Formula  Space group  Case  Theory  Remark  Magnetization M [μB/atom]  lab value
orthorhombic Ti₃TaO₇  C222₁  -  HSE06  -  0.14  -
Y3Co2Ga  P4/mmm  -  LDA (VWN)  doubtful  0.12  -
CrHfAs2  P-3m1  +1% biaxial strain in the (0001) plane  PBEsol  -  0.00  -
YFe2SiGe  I4mm  -  LDA  doubtful  0.00  -
MgMnCo2  P4/mmm  -0.75% biaxial strain in the (001) plane  LDA  -  0.84  -
PdCo8  I4/mmm  +3% biaxial strain in the (001) plane, other dimensions held  HSEsol  doubtful: the cells may be in different spin or electronic states, so their differences needn't come from the stated change  1.81  -
orthorhombic Sc₂TiSe₄  Cmmm  -  HSE06  -  0.18  -
cubic CrAu₃  Pm3̄m  -  r2SCAN-L  -  1.14  -
tetragonal MnGaSn  I4mm  +1.5% biaxial strain in the (001) plane, other dimensions held  HSE06  -  0.00  -
cubic Mn₂RhIn  F4̄3m  -  HSE06  not the ground state  2.13  -
hexagonal VPdGa  P6̄2m  -  PBEsol  -  0.06  -
cubic VFeCoIn  F4̄3m  -  LDA  not the ground state  0.24  -
trigonal Sc₅FePo₆  P3̄1m  -  WC  not the ground state  0.25  -
CrPd2Zn  Fmmm  -  PBEsol  -  0.00  -
hexagonal Ni₆CoSb  P6̄m2  -  LDA  -  0.41  -
D03 Fe₃Ge  -  +1% biaxial strain in the (110) plane  r2SCAN+rVV10  -  1.80  unstrained Fe3Ge (Fm-3m): saturation moment per atom = 1.323 μB (saturation magnetisation)
wolframite-type NiMoO₄  -  -2% biaxial strain in the (001) plane  r2SCAN  not the ground state  0.33  -
orthorhombic FeI₄  Cmmm  -  rVV10  -  0.00  -
FeGeO3  Pmma  -  rVV10  -  0.81  -
orthorhombic Ir₂CrGaO₈  Immm  -  LDA  -  0.11  -
DyAu3Ga2  P6/mmm  -  LDA+U  doubtful: the cells may be in different spin or electronic states, so their differences needn't come from the stated change  0.85  -
tetragonal Ti₂CuIn  P4/mmm  -  HISS  doubtful  0.49  -
CsCl-type NiMn  -  +4.5% uniaxial strain along [001], other dimensions held  BLYP  -  2.22  -
cubic PtMn  Pm3̄m  -  HSE06  not the ground state  2.37  -
ReWCr10  C2/m  -  r2SCAN  doubtful  0.03  -
trigonal HfV₂S₂Se₄  P3m1  -  r2SCAN  -  0.23  -
rhombohedral CoNi₂Al  R3̄m  on the lattice of CoNi2Cu  r2SCAN  -  0.68  -
PdFeOTe  P4/nmm  at 3 GPa  N12-SX  -  0.90  -
cubic MnIrCoGe  F4̄3m  at 9 GPa  PBEsol+SOC  -  1.24  -
tetragonal ZrVRu₂  P4/mmm  -  PBEsol  -  0.15  -
Nb2Mo2Se5Te3  P3m1  -  revTPSS  -  0.00  -
tetragonal Ni₅Cu  P4/mmm  -  r2SCAN  -  0.57  -